{"formula": "Co2PI", "sg": "P-6m2", "xc": "PW91", "density of states N(E) averaged over approximately EF ± 0.2 eV [states/eV per atom]": 0.862, "average vF [10⁵ m/s]": 2.764}
{"formula": "ScGe2BiO6", "sg": "Amm2", "xc": "DFT-r2SCAN", "E_form [eV per atom]": -1.6}
{"formula": "Ag5NiSn2", "sg": "Pm", "case": "-0.5% biaxial strain in the (100) plane", "xc": "DFT-PBEsol", "lattice constant a [Å]": 5.021, "cell length b [Å]": 4.623, "lattice constant c [Å]": 5.891, "volumetric mass density [g/cm³]": 10.15, "mean nearest-neighbor separation [Å]": 2.800, "distance from tin to the closest atom in its first coordination shell [Å]": 2.761}
{"formula": "InTe3", "sg": "R3m", "xc": "AM05", "cell volume per atom [Å3/atom]": 30}
{"formula": "ordered InTe0.25Se0.5S0.25", "sg": "R3m", "xc": "PET-MAD-S 1.6+D3(BJ) (machine-learned potential)", "cell volume per atom [Å3/atom]": 30}
{"formula": "cobalt monogermanide", "sg": "P-3m1", "xc": "rVV10", "net magnetic moment μ [μB/atom]": 0.7}
{"formula": "α-trilithium nitride", "case": "+1% uniaxial strain along [0001]", "xc": "HSE06@PBE", "calculated E_gap [eV]": 2.0, "experimental value": "unstrained Li3N (P6/mmm): band gap = 2.2 eV (300 K)"}
{"formula": "NiFe7N2", "sg": "P4/mmm", "xc": "vdW-DF-cx", "net magnetic moment μ [μB/atom]": 1.8}
{"formula": "LiAlSn2O6", "sg": "R3", "case": "+2.4% biaxial strain in the (0001) plane", "xc": "HSE06@PBE", "calculated E_gap [eV]": 3.8}
{"formula": "hexagonal WC", "sg": "P-6m2", "case": "+0.5% biaxial strain in the (0001) plane", "xc": "DFT-r2SCAN", "cell volume per atom [Å3/atom]": 10, "experimental value": "unstrained WC (P-6m2): volume = 10.38 Å³/atom (300 K, diffraction)"}
{"formula": "gallium mononitride", "sg": "P6_3/mmc", "xc": "rVV10", "E_form [eV per atom]": -0.1, "experimental value": "GaN (P63mc): formation enthalpy = -160 kJ/mol (298 K, thermochemical tables)"}
{"formula": "clausthalite (lead monoselenide)", "xc": "GFN1-xTB (tight binding)", "cell volume per atom [Å3/atom]": 26, "experimental value": "volume = 28.45 Å³/atom (120 K, diffraction)"}